HSE06 gives a neutral V_N center (next to 1 In, 1 Sc and 4 Y) in orthorhombic Y2ScInN4 (Cmmm) (32-atom host supercell) a calculated widest gap in the density of states around EF of 1.134 eV and a calculated HOMO-LUMO energy gap ΔEHL of 0.000 eV.
HISS predicts that a (100) slab of tetragonal Ni4Zn3Ge (I4/mmm) (9.6 Å thick) (remark: doubtful: it includes the strain energy of another functional's geometry) has an E_surf of 1.53 J/m².
r2SCAN gives HfNiGe (Pnma) a unit-cell parameter a of 6.490 Å, a cell parameter along the b axis of 3.848 Å, a c-axis length of 7.270 Å, a theoretical density of 11.33 g/cc, a mean distance to the closest neighbouring atom of 2.505 Å and a shortest interatomic distance of 2.398 Å. Experiment gives it a = 6.5, b = 3.81, c = 7.29 Å (quoted from experiment, on the paper's own axes).
PBEsol predicts that a (11-20) slab of rhombohedral Na3LaCl6 (R-3) (7.0 Å thick) has a calculated minimum vertical band gap of 4.409 eV.
r2SCAN predicts that a (10-10) slab of rhombohedral Sr2NH (R-3m) (5.4 Å thick) has a distance between the top and bottom atomic planes of the slab of 4.896 Å and a shortest interatomic distance of 2.275 Å.
HSE06 predicts that the (100) surface of VAu3 (P4/nmm) (6.2 Å film) has a mean density of states in a window of roughly ±0.2 eV centred on EF of 0.405 states/eV per atom.
PBEsol gives the (010) surface of Y6BiSe5 (C2/m) (6.1 Å film) an E_surf of 1.01 J/m².
HSE06 predicts that a Mg_Ti center in D022 TiAl3 (x_Mg = 20%) has a mean density of states in a window of roughly ±0.4 eV centred on EF of 0.291 states/eV per atom.